Computed values

1. Mo4S7Se in Cm, (001) in-plane biaxial strain of +2.25%, no out-of-plane cell relaxation: GFN1-xTB (tight binding) (remark: doubtful: it relaxed to a cell whose proportions differ from the given one's by over 8%) hole mass (harmonic mean over directions) 1.377 m_e, energy relative to the unstrained cell 6.401 meV/atom, mean in-plane stress, positive in tension 2.338 GPa
2. WC-type NV in P-6m2: PET-OMat-S (machine-learned potential) bulk modulus 348 GPa; vs experiment: NV (B1, Fm-3m): bulk modulus = 268 GPa (film on MgO substrate, may not reflect bulk value)
3. cubic BaO3Zr, +1% biaxial strain parallel to (111): PET-MAD-S 1.6 (machine-learned potential) volume 15.0 Å³/atom; vs experiment: unstrained BaO3Zr (Pm-3m): volume = 14.73 Å³/atom (diffraction)
4. Sr in P63/mmc: PBEsol volume 52.1 Å³/atom; vs experiment: Sr (Fm-3m): volume = 56.32 Å³/atom (diffraction)
5. C15 NbCr2 in Fd-3m: PBEsol density of states within about 0.2 eV of the Fermi level 1.084 states/eV per atom
6. silver bismuth chloride AgBiCl4, 2D sheet, lattice fixed to that of NaBiCl4: PW91 ionization energy 6.51 eV
7. indium gallium selenide In3GaSe4 in P3m1, -2% strain applied along the [1-100] axis: PBE+D3(BJ) mean transverse strain 0.485 %
8. BiO6SbSr in P312: PBEsol lattice constant a 5.445 Å, lattice constant c 5.357 Å, density 6.209 g/cm³, mean distance to the nearest neighbour 2.083 Å, shortest distance from Bi to its first shell of neighbours 2.118 Å, longest distance from Bi to its first shell of neighbours 2.118 Å
9. LiPt3B in P6/mmm: PET-OMat-S (machine-learned potential) elastic constant C11 258.9 GPa, elastic constant C12 123.0 GPa, elastic constant C13 80.84 GPa, elastic constant C33 394.2 GPa, elastic constant C44 -17.11 GPa
10. cadmium zinc telluride CdZnTe2 in Pmn21: r²SCAN longest distance from Zn to its first shell of neighbours 2.684 Å
11. hafnium selenide HfSe2, 2D sheet, uniaxial strain of +0.8% in the sheet plane, transverse to the shortest primitive vector: PBEsol (remark: without LO-TO splitting) top optical phonon 226 cm-1
12. indium gallium aluminum oxide In2GaAlO6 in P-6m2, 9 GPa: PBE (remark: without LO-TO splitting) top optical phonon 748 cm-1
13. NiMn in Amm2, at 5 GPa: rev-vdW-DF2 net moment 0.00 μB/atom
14. 1T-NiTe2 in P-3m1: rev-vdW-DF2 (remark: doubtful) resistivity times mean free path, ρλ (along c) 12.47 10⁻¹⁶ Ω m²
15. strontium scandium hafnium oxide SrSc2HfO6 in Pmc21: MACE-MPA-0 (machine-learned potential) bulk modulus 156 GPa
16. Pb4SSeTe2 in P2/m, +3.6% shear strain between [100] and [010]: PBE mean distance to the nearest neighbour 3.088 Å, shortest distance from Te to its first shell of neighbours 3.214 Å, longest distance from Te to its first shell of neighbours 3.296 Å
17. lutetium aluminum niobium oxide Lu4AlNbO10 in Cc, +4.5% biaxial strain parallel to (001): PBE calculated band gap 3.65 eV
18. MgB2Ge2 in Pnnm: MACE-MPA-0 (machine-learned potential) shear modulus (Hill average) 41.14 GPa, Young's modulus (Hill average) 106.8 GPa, Poisson's ratio (Hill average) 0.298, longitudinal speed of sound in a polycrystal 5.781 km/s, transverse speed of sound in a polycrystal 3.100 km/s, elastic Debye temperature 419.5 K
19. CaF2 in Fm-3m: PBEsol Poisson's ratio (Hill average) 0.292, longitudinal speed of sound in a polycrystal 6.641 km/s, transverse speed of sound in a polycrystal 3.597 km/s, elastic Debye temperature 504.3 K; vs experiment: Poisson's ratio = 0.29 (cubic, polycrystal, 293 K), longitudinal speed of sound = 6.68 km/s (fluorite, isotropic polycrystalline average), transverse speed of sound = 3.664 km/s (fluorite, 298 K, Hill average of single-crystal constants, pulse ultrasonic), Debye temperature = 508 K (calorimetric, low-temperature heat capacity)
20. α-Sn in Fd-3m, -1.5% biaxial strain in the (001) plane: GFN1-xTB (tight binding) energy relative to the unstrained cell 2.826 meV/atom, mean in-plane stress, positive in tension -0.877 GPa
21. calcium gallium oxide CaGa4O7 in C2/c: GFN1-xTB (tight binding) volume 13.3 Å³/atom; vs experiment: volume = 13.36 Å³/atom (diffraction)
22. MgZnO2 in Cmmm, +1.6% biaxial strain in the (001) plane: HSE06@PBE calculated band gap 3.64 eV; vs experiment: Mg0.5Zn0.5O (alloy): band gap = 4.5 eV (film)
23. intermetallic Li2AuSn in F-43m: PBEsol+D3(BJ) density of states within about 0.2 eV of the Fermi level 0.237 states/eV per atom, mean Fermi velocity 10.95 10⁵ m/s
24. Mn3Fe3GaBi in P-6m2: PBEsol calculated band gap 0.00 eV